SrSnO2 (P4mm) by DFT-LDA (remark: doubtful: it relaxed to a cell whose proportions differ from the given one's by over 8%) -> V/N 15.5 Å³ per atom
orthorhombic MnFePt (Fmm2), -4.5% uniaxial deformation along [001] by PET-OMat-S (machine-learned potential) -> V/N 14.1 Å³ per atom
BiGaO3 (P63/mmc) by DFT-LDA -> V/N 13.2 Å³ per atom
tetragonal SiO2 (I4/mmm), +0.5% (001) biaxial strain by r2SCAN meta-GGA -> electron effective mass 0.61 m₀ [experimental value: SiO2 (amorphous): electron mass 0.5 m_e (film, tunnelling effective mass, thermally grown thin oxide, Fowler-Nordheim tunnelling)]
ZrSi3C4 (Pmm2) by rev-vdW-DF2 -> computed E_g 0.00 eV
PrN (Fm-3m) by DFT (PBEsol) (remark: without LO-TO splitting) -> ω_max(Γ) 264 1/cm
A-type Y2O3 (P-3m1), +1% (0001) biaxial strain, out-of-plane dimension fixed by rSCAN -> computed smallest valence-to-conduction band gap at the same k-point 4.973 eV [experimental value: unstrained Y2O3 (Ia-3): band gap 5.6 eV (approximate value)]
cubic B4P3N (P-43m) by r2SCAN meta-GGA -> hole conductivity effective mass (directional harmonic mean) 0.268 m₀, polycrystalline shear modulus in the Voigt-Reuss-Hill approximation 195.3 GPa, E_VRH 439.6 GPa, elastic tensor component C11 414.3 GPa, elastic tensor component C12 86.20 GPa
rhombohedral Fe3Co2Pd2 (R3m), -1.2% uniaxial deformation along [0001] by EAM (force field) -> E(ε) − E(0) 1.230 meV atom⁻¹, tension-positive uniaxial stress -2.583 GPa
trigonal AlB3N3As (P3m1), at a pressure of 4 GPa by r2SCAN+D3(BJ) -> length of lattice vector a 2.648 Å, unit-cell edge length c 13.58 Å, volumetric mass density 3.550 g/cc, average distance from each atom to its closest neighbor 1.747 Å, shortest bond length from As to its first coordination sphere 2.165 Å, maximum first-shell As–neighbour separation r_max 2.165 Å
monoclinic MnAsTe3 (C2/m) by rev-vdW-DF2 -> computed E_g 0.00 eV
CdZnSSe (P3m1) by DFT (PBE) -> formation energy per atom -0.67 eV/atom
rhombohedral MoRu (R-3m) by vdW-DF-cx -> computed E_g 0.00 eV [experimental value: Mo0.5Ru0.5 (alloy): band gap 0 eV (a metal, no gap)]
cubic Ba2ZrPbO6 (Fm-3m), +1% (111) biaxial strain by DFT (PBEsol) (remark: without LO-TO splitting) -> ω_max(Γ) 733 1/cm
orthorhombic Mg2ZnO3 (Immm), -1.6% (010) biaxial strain by PET-OMAD-S (machine-learned potential) -> E(ε) − E(0) 5.005 meV atom⁻¹, average in-plane normal stress (+ tensile, − compressive) -5.441 GPa
trigonal SbVSe4 (P3m1) by revPBE -> net magnetic moment μ 0.18 Bohr magnetons per atom
triclinic LiMnO2 (P-1) by DFT (PBEsol) -> maximum atom-resolved spin moment 3.423 μB [experimental value: LiMnO2 (Pmmn): ordered moment 3.69 μB (for Mn, 11 K, neutron powder diffraction)]
WMoS4, isolated sheet, in-plane strain: +1.5%, biaxial by PET-OMAD-S (machine-learned potential) -> lowest Γ-point phonon frequency excluding acoustic modes (imaginary reported as negative) 139.1 1/cm
hexagonal Gd2LaNi13C2 (P6/mmm) by PBE+U -> maximum atom-resolved spin moment 6.930 μB
AgOsCa2O6 (Fm-3m) by MACE-MPA-0 (machine-learned potential) -> lowest Γ-point phonon frequency excluding acoustic modes (imaginary reported as negative) -266.3 1/cm
rhombohedral MgSnN2 (R3m) by PET-OMAD-S (machine-learned potential) (remark: without LO-TO splitting) -> ω_max(Γ) 663 1/cm
rocksalt MoN by TPSS -> D(E) averaged from about 0.2 eV below to about 0.2 eV above E_F 0.854 states/eV per atom, Fermi velocity averaged over the Fermi surface 5.891 10⁵ m/s, total-energy difference E − E_P63mc 396.9 meV atom⁻¹
monoclinic In7AlN7As (Pm) by revTPSS -> D(E) averaged from about 0.4 eV below to about 0.4 eV above E_F 0.058 states/eV per atom
La3MnBr3 (Pm-3m) by DFT (PBEsol) (remark: not the ground state) -> D(E) averaged from about 0.2 eV below to about 0.2 eV above E_F 1.018 states/eV per atom, spin polarisation of the electronic states near the Fermi level -0.65 %, maximum atom-resolved spin moment 3.799 μB
wurtzite AlN, -2% (0001) biaxial strain by DFT (PBE) -> lowest Γ-point phonon frequency excluding acoustic modes (imaginary reported as negative) 228.1 1/cm, mean high-frequency relative permittivity 4.521 [experimental value: unstrained AlN (P63mc): electronic permittivity 4.6]
tetragonal W6PdZn (P4/mmm) by DFT (PBE) -> length of lattice vector a 4.028 Å, unit-cell edge length c 7.722 Å, volumetric mass density 16.90 g/cc, average distance from each atom to its closest neighbor 2.783 Å, shortest bond length from Zn to its first coordination sphere 2.776 Å, maximum first-shell Zn–neighbour separation r_max 2.848 Å
CsNaF2 (R-3m) by SevenNet-0 (machine-learned potential) (remark: without LO-TO splitting) -> ω_max(Γ) 249 1/cm
trigonal Sn3Si5 (P3m1), cell parameters taken from Ge3Si5 by DFT-LDA -> D(E) averaged from about 0.2 eV below to about 0.2 eV above E_F 0.113 states/eV per atom
monoclinic KFe2F5 (C2/c) by PBE+U -> net magnetic moment μ 0.00 Bohr magnetons per atom
orthorhombic InB3N2P2 (Amm2) by PET-MAD-S 1.6 (machine-learned potential) -> V/N 12.2 Å³ per atom
alpha-LiGaO2 (R-3m) by DFT-LDA -> length of lattice vector a 2.877 Å, unit-cell edge length c 14.15 Å, volumetric mass density 5.338 g/cc, average distance from each atom to its closest neighbor 2.008 Å, closest interatomic contact involving gallium 1.977 Å [experimental value: a = 2.911, c = 14.47 Å (α, trigonal); LiGaO2 (orthorhombic, class 2mm, Pna21): density 4.19 g/cm³]
CrMo3N2 (C2/m) by DFT (PBE) -> formation energy per atom -0.28 eV/atom